Computed values

crystal; symmetry; case; method; volume [Å³/atom]; experiment
cesium bromodichloride (CsBrCl2); #166; -; r²SCAN+rVV10; 32; -
CoPS; P213; -; DFT (PBE); 13; -
Ca3ThS4; P63/mmc; -; r²SCAN+rVV10; 23; -
Cs3SnF5; #8; -; r²SCAN+rVV10; 25; -
Tl2SiCl6; #225; -; r²SCAN+rVV10; 24; -
NaPdAu; #74; -; DFT (r2SCAN); 19; -
LiCeBi2; #129; -; DFT (r2SCAN); 28; -
scandium(III) fluoride (ScF3); #221; -; DFT (r2SCAN); 16; volume = 16.15 Å³/atom (300 K, diffraction)
CrNbF6; #2; -; r²SCAN+U; 14; CrNbF6 (I4/mmm): volume = 16.22 Å³/atom (293 K, diffraction)
FeF3; R32; -; r²SCAN+U; 13; FeF3 (R-3c): volume = 12.98 Å³/atom (diffraction)
Ta5WTe2; #51; -; r²SCAN+rVV10; 20; -
HfPtSn; #216; -; DFT (r2SCAN); 21; volume = 20.94 Å³/atom (diffraction)
B2 HfIr; Pm-3m; no spin; DFT (r2SCAN); 17; -
SrAl2Ge2; #164; -; r²SCANh; 23; -
Li3B2O4F; #72; -; DFT (r2SCAN); 9; -
Tl2MgSnSe4; #132; -; r²SCAN+rVV10; 28; -